Simulation summary

We ran HSE06 hybrid DFT on BaRh₂Ge₄S₆ in Pbca and found that its calculated lowest direct bandgap is 2.06 eV and its calculated energy gap including spin-orbit interaction is 2.05 eV. We ran HSE06 hybrid DFT on La₆CrO₁₂ in R3̄ and found that its calculated lowest direct bandgap is 2.05 eV and its calculated energy gap including spin-orbit interaction is 2.04 eV. We ran HSE06 hybrid DFT on Na3ScU2S6 in C2/m and found that its calculated lowest direct bandgap is 0.59 eV. Experiment gives LaWN3 (R3c) a smallest direct gap of 2.2 eV (powder) and a band gap of 1.2 eV (powder). When lanthanum tungsten nitride in R3c is calculated with HSE06 hybrid DFT, the calculated lowest direct bandgap is 2.26 eV, the calculated energy gap including spin-orbit interaction is 1.94 eV and the calculated lowest direct bandgap including spin-orbit interaction is 2.18 eV. We ran HSE06 hybrid DFT on Mg₂Ge₃O₈ in C2/m and found that its calculated lowest direct bandgap is 5.60 eV and its calculated energy gap including spin-orbit interaction is 5.32 eV. When Cs₂NaCrH₆ in P3̄m1 is calculated with HSE06 hybrid DFT, the calculated lowest direct bandgap is 4.82 eV. We ran HSE06 hybrid DFT on MgCdTi₂O₆ in R3 and found that its calculated lowest direct bandgap is 5.00 eV and its calculated energy gap including spin-orbit interaction is 4.83 eV. When Br₃Cl in P1̄ is calculated with HSE06 hybrid DFT, the calculated lowest direct bandgap is 3.06 eV and the calculated energy gap including spin-orbit interaction is 2.90 eV. We ran HSE06 hybrid DFT on NaBiB₂O₅ in C2 and found that its calculated lowest direct bandgap is 5.48 eV, its calculated energy gap including spin-orbit interaction is 4.90 eV and its calculated lowest direct bandgap including spin-orbit interaction is 4.93 eV. We ran HSE06 hybrid DFT on LiGaH₃ in P2₁/c and found that its calculated lowest direct bandgap is 4.65 eV and its calculated energy gap including spin-orbit interaction is 3.96 eV. We ran HSE06 hybrid DFT on Ba₂MgZrS₅ in Cmc2₁ and found that its calculated lowest direct bandgap is 2.04 eV and its calculated energy gap including spin-orbit interaction is 1.95 eV. When Hg2MnF8 in C2/m is calculated with r2SCAN+U, the calculated lowest direct bandgap is 2.49 eV and the calculated energy gap including spin-orbit interaction is 2.32 eV.